crystal; space group; case; experiment; method; remark; result
AlGdO3; No. 167; under uniaxial strain of +3% in the [1-100] direction, other dimensions fixed; -; rigid-ion Morse (force field); doubtful: the cells may differ in a second way, such as a distortion that only some of them made, so their differences needn't come from the stated change; "elastic strain energy 5.650 meV atom⁻¹; tension-positive uniaxial stress 8.002 GPa"
ZrHf3N4; No. 12; (010)-plane biaxial strain: -2%; -; DFT-PBE; -; cell volume per atom 11.5 Å3/atom
L10 ZnPd; -; +1.6% axial strain in the [001] direction; unstrained ZnPd (P4/mmm): volume = 14.06 Å³/atom (diffraction); DFT-r2SCAN; -; cell volume per atom 14.0 Å3/atom
Si2CO6; C2; -; -; SevenNet-l3i5 (machine-learned potential); -; cell volume per atom 10.8 Å3/atom
RuSr2GeO6; No. 87; -; -; DFT-PBE; -; "DOS within ~0.2 eV of E_F 0.410 states/eV per atom; spin polarization P close to the Fermi level -98.13 %; maximum local spin moment 1.043 μ_B"
Ge3Si3N8; No. 146; +0.75% axial strain in the [0001] direction; -; DFT-PBEsol; doubtful; harmonic mean of the directional hole effective masses 1.317 mₑ
LiTaO3; R-3c; -; -; DFT-PBEsol; doubtful; electron band mass 0.62 mₑ
Al8Te2Se3S3; No. 156; fixed Ga8Te2Se3S3 cell; -; HSEsol; -; theoretical minimum direct energy gap 2.036 eV
NbTaTi2Se8; No. 12; -; -; DFT-r2SCAN; doubtful; DOS within ~0.4 eV of E_F 0.500 states/eV per atom
Al2YSc3N6; No. 12; -; -; DFT (LDA); doubtful: it includes the strain energy of another functional's geometry; E_form -1.94 eV per atom
ZrO2; P42/nmc; -; ZrO2 (ZrO2 type, 7-coordinated, P21/c): bulk modulus = 210 GPa; DFT-PBEsol; -; bulk elastic modulus 191 GPa
CrNaK3Cl6; No. 166; external pressure of 2 GPa; -; DFT (LDA); -; net spin moment 0.36 μB per atom
RuCuAl2; P4mm; -; -; DFT-PBE; -; E_form -0.48 eV per atom
MoCoO3F2; No. 63; -; -; PBE+U; -; E_form -2.15 eV per atom
FeNi; No. 166; -; Fe0.5Ni0.5 (alloy, Fm-3m): saturation moment per atom = 1.69 μB (experimental value quoted from Swartzendruber et al.); DFT-PBEsol; -; net spin moment 1.57 μB per atom
Al4CuRu; No. 65; (100)-plane biaxial strain: -0.5%; -; DFT-r2SCAN; -; "DOS within ~0.2 eV of E_F 0.291 states/eV per atom; elastic strain energy 0.546 meV atom⁻¹; mean in-plane stress σ_∥ (positive = tensile) -1.292 GPa"
Al2Ga3InP6; No. 8; (100)-plane biaxial strain: +1.6%; -; DFT-PBE; -; cell volume per atom 22.3 Å3/atom
Si5Ge2Sn3; No. 8; (001)-plane biaxial strain: +2%; -; DFT-PBEsol; -; "elastic strain energy 6.977 meV atom⁻¹; mean in-plane stress σ_∥ (positive = tensile) 2.317 GPa"
AlSc3O6; No. 146; -; -; DFT (LDA); -; cell volume per atom 10.4 Å3/atom
Ga4Sb2AsP; P-42m; -; -; DFT-PBE; doubtful; "single-crystal elastic constant C44 40.81 GPa; ν_VRH 0.280; empirically predicted hardness H_V 4.181 GPa; longitudinal sound speed in the polycrystalline material 4.254 km s⁻¹; polycrystalline shear wave velocity 2.351 km s⁻¹; Debye temperature from elastic constants 263.1 K"
GaIn3SbAs3; No. 160; +1% biaxial strain parallel to (0001), zero out-of-plane strain; -; DFT (LDA); -; "elastic strain energy 2.402 meV atom⁻¹; mean in-plane stress σ_∥ (positive = tensile) 1.358 GPa"
chalcopyrite NaPN2; I-42d; -; -; GLLB-SC; -; electron band mass 0.91 mₑ
Mo3WSeTe7; No. 156; (0001)-plane biaxial strain: +1.5%; -; PBE0@PBE; -; theoretical minimum direct energy gap 1.748 eV
Cr4Bi3YO14; No. 166; -; -; PBE+U; -; E_form -2.13 eV per atom